| Crystal | Symmetry | Case | Functional | Remark | Result | lab value |
|---|---|---|---|---|---|---|
| Rh4Fe | R-3m | at 8 GPa | PBEsol+DMFT | - | calculated electronic band gap 0.00 eV | - |
| Sr2TiBiS6 | R-3 | - | MACE-MPA-0 (machine-learned potential) | - | elastic modulus C44 7.57 GPa; Poisson's ratio (Hill) 0.408; aggregate compressional wave velocity VP 4.046 km/s; vt (polycrystal) 1.596 km/s; θD^el 184.4 K | - |
| MoSnS2Te2 | P-3m1 | on the lattice of ZrSnS2Te2 | rev-vdW-DF2 | doubtful | density of electronic states g(E) within roughly 0.2 eV on either side of the Fermi level 0.721 states/eV per atom | - |
| Cu2SnSiF12 | P-1 | - | HSE06 | - | net spin moment 0.12 Bohr magnetons per atom | - |
| AuGaSTe | P3m1 | - | r²SCAN+D3(BJ) | - | density of electronic states g(E) within roughly 0.2 eV on either side of the Fermi level 0.347 states/eV per atom | - |
| CaCO3 | R32 | - | RS-DDH | - | calculated minimum direct energy gap 9.162 eV | - |
| Pb2Sn2STe3 | Pmmm | - | PET-OMAD-S (machine-learned potential) | without LO-TO splitting | highest optical phonon frequency at Γ 131 cm⁻¹ | - |
| cobalt phosphosulphide | P21/c | - | r2SCAN | - | formation energy per atom -0.63 eV atom⁻¹ | - |
| Na2InGaS4 | Amm2 | - | sX-LDA | - | calculated electronic band gap 2.06 eV | - |
| Cd5BeS3Se3 | P3m1 | - | r2SCAN | - | hole conductivity effective mass (directional harmonic mean) 0.410 m_0 | - |
| lead monotelluride | I4/mmm | - | LAK | - | calculated minimum direct energy gap 0.990 eV | PbTe (rocksalt, Fm-3m): smallest direct gap = 0.32 eV (300 K) |
| La2Y3LuO9 | P3m1 | under biaxial strain of -1.6% in the (10-10) plane | PBEsol | - | calculated electronic band gap 3.75 eV | - |
| carbon dioxide | P42/mnm | - | HSE06+D3 | doubtful: two programs disagree under rVV10 | V/N 15.2 A^3/atom | CO2 (Pa-3): volume = 14.82 Å³/atom (150 K, diffraction) |
| Sn2GeSe3 | C2/c | - | vdW-DF-cx | doubtful: it includes the strain energy of another functional's geometry | ΔE relative to the Immm configuration 1.966 meV atom⁻¹ | - |
| Sc5Pt4Sn | P4/mmm | - | r2SCAN | - | V/N 18.9 A^3/atom | - |
| Rh2O3(II)-type diiron trioxide | Pbcn | +1% [100] uniaxial strain | HSE06 | - | highest spin magnetic moment among all atomic sites 4.258 Bohr magnetons | unstrained Fe2O3 (α, R-3c): ordered moment = 4.9 μB (for Fe) |